Computed values

formula & space group & system & method & remark & result & experiment \\
\hline
Ni$_4$Ti$_2$ZrHfGe$_4$ & No. 6 & - & DFT (r2SCAN) & - & calculated smallest direct gap 0.746 eV & - \\
Na2HgSnS4 & I-4 & - & SevenNet-0 (machine-learned potential) & - & bulk elastic modulus 29 GPa & - \\
Rh$_2$FeHf$_3$ & No. 123 & - & DFT (LDA) & doubtful & magnetic moment per atom 0.11 μB per atom & - \\
VTa$_5$ & No. 123 & uniaxial strain ε = +3% along [110] & DFT (LDA) & - & density of states within about 0.2 eV of the Fermi energy 1.383 states/eV per atom; strain energy 8.096 meV/atom; longitudinal stress in uniaxial tension (+) or compression (−) 4.771 GPa & - \\
BiMg$_2$SbO$_6$ & No. 148 & - & PBEsol+U+D3(BJ) & - & lowest q = 0 optical phonon frequency ν$_{opt}$ (minus sign if imaginary) 99.71 cm⁻¹; average high-frequency dielectric constant 4.737; isotropically averaged refractive index n(λ → ∞) 2.176; double refraction (n$_e$ − n$_o$) -0.059 & - \\
SnHgAg$_2$S$_2$Se$_2$ & No. 42 & ε$_{biax}$ = +1.2% in the (001) plane & DFT (r2SCAN) & - & longest Hg–neighbour distance in the first coordination sphere 2.683 Å; relative change in the (001) interplanar spacing -1.781 % & - \\
Ru$_2$HfGe & No. 123 & - & MS2 & - & cell volume per atom 14.9 Å³/atom & - \\
L12 Fe3Ga & Pm-3m & +3% shear strain between [001] and [110] & DFT (LDA) & - & calculated bandgap 0.00 eV & - \\
kesterite-type copper zinc tin sulfide & - & uniaxial strain ε = -3% along [001] & DFT (r2SCAN) & - & ⟨ε$_⊥$⟩ 1.184 % & - \\
Zn$_5$S$_2$Se$_2$Te & No. 160 & - & DFT (r2SCAN) & - & cell volume per atom 22.5 Å³/atom & - \\
Sr2ZnCdO2S2 & Cm & - & BEEF-vdW & - & hole effective mass m$_h$* harmonically averaged over directions 0.570 m_0 & - \\
Cu$_3$TlO$_2$ & No. 3 & - & MACE-MPA-0+D3(BJ) (machine-learned potential) & - & E$_f$ -0.44 eV atom⁻¹ & - \\
TaSi$_2$C$_3$ & No. 156 & - & DFT (r2SCAN) & - & ρ$_{calc}$ 6.492 g cm⁻³; mean nearest-neighbour (NN) spacing 1.931 Å; length of lattice vector a 3.165 Å; cell length c 8.056 Å; ⟨d⟩ from the Ta site to its 4 NNs 2.073 Å & - \\
Nb$_2$Mg$_3$O$_8$ & No. 12 & uniaxial ε_[001] = -4.5%, ε$_⊥$ = 0 & DFT (LDA) & - & strain energy 14.92 meV/atom; longitudinal stress in uniaxial tension (+) or compression (−) -8.899 GPa & - \\
IrSrLiH$_6$ & No. 216 & - & DFT (PBEsol) & - & E$_f$ -0.59 eV atom⁻¹ & - \\
Cd$_4$SSe$_2$Te & No. 160 & - & DFT (LDA) & - & E$_f$ -0.46 eV atom⁻¹ & - \\
sodium tetraiodoindate & No. 82 & - & DFT (r2SCAN) & - & length of lattice vector a 7.399 Å; cell length c 10.94 Å; ρ$_{calc}$ 3.580 g cm⁻³; mean nearest-neighbour (NN) spacing 2.804 Å & - \\
AlZr$_4$N$_3$ & No. 221 & - & DFT (r2SCAN) & - & E$_f$ -0.99 eV atom⁻¹ & - \\
InSCl & No. 11 & - & HSE06+D3 & without LO-TO splitting & highest phonon wavenumber at q = 0 (without LO–TO splitting) 373 cm⁻¹ & - \\
HgTi & No. 129 & - & AM05 & doubtful & density of states within about 0.2 eV of the Fermi energy 0.810 states/eV per atom; ⟨v$_F$⟩ 3.440 10⁵ m/s & - \\
Ti$_4$PAsBiSb & No. 10 & (001) plane strained biaxially by +3%, remaining dimensions unchanged & DFT (r2SCAN) & - & density of states within about 0.2 eV of the Fermi energy 0.647 states/eV per atom; strain energy 23.92 meV/atom; average of the two in-plane principal stresses (tension taken as positive) 6.265 GPa & - \\
Ge$_4$S$_2$Se$_5$Te & No. 156 & - & HSE06+D3(BJ) & doubtful: it includes the strain energy of another functional's geometry & E$_f$ -0.17 eV atom⁻¹ & - \\
LuSbO$_2$ & No. 12 & - & hybrid DFT (HSE06) & - & density of states within about 0.4 eV of the Fermi energy 0.168 states/eV per atom & - \\
OsNaF$_6$ & No. 166 & - & DFT (PBEsol) & - & lowest q = 0 optical phonon frequency ν$_{opt}$ (minus sign if imaginary) -70.16 cm⁻¹ & - \\
CdBeSSe & Cm & - & DFT (PBEsol) & without LO-TO splitting & highest phonon wavenumber at q = 0 (without LO–TO splitting) 522 cm⁻¹ & - \\
ZnPS3 & C2/m & - & HSE06+D3(BJ) & without LO-TO splitting & highest phonon wavenumber at q = 0 (without LO–TO splitting) 594 cm⁻¹ & highest zone-centre phonon = 577.5 cm⁻¹ (293 K, Raman) \\
Al$_2$Ti$_5$ & No. 12 & - & PET-OMAD-S (machine-learned potential) & - & E$_f$ -0.26 eV atom⁻¹ & - \\
Al$_2$NiMo & No. 123 & - & hybrid DFT (HSE06) & - & density of states within about 0.2 eV of the Fermi energy 0.146 states/eV per atom; Poisson's ratio (Hill) 0.268; longitudinal sound speed in the polycrystalline material 6.941 km s⁻¹; polycrystalline shear wave velocity 3.907 km s⁻¹; θ$_D$^el 544.3 K & - \\
VCsOBrCl$_3$ & No. 1 & ε$_{biax}$ = -1% in the (100) plane & DFT (LDA) & - & strain energy 0.352 meV/atom; average of the two in-plane principal stresses (tension taken as positive) -0.228 GPa & - \\
rock-salt AlP & Fm-3m & - & TM & doubtful & density of states within about 0.4 eV of the Fermi energy 0.274 states/eV per atom & - \\
lead diselenide & No. 205 & (111) plane strained biaxially by +2.4%, remaining dimensions unchanged & DFT (r2SCAN) & - & calculated smallest direct gap 0.892 eV & - \\
Al$_4$RhCu$_3$ & No. 229 & - & DFT (PBEsol) & - & E$_f$ -0.44 eV atom⁻¹ & - \\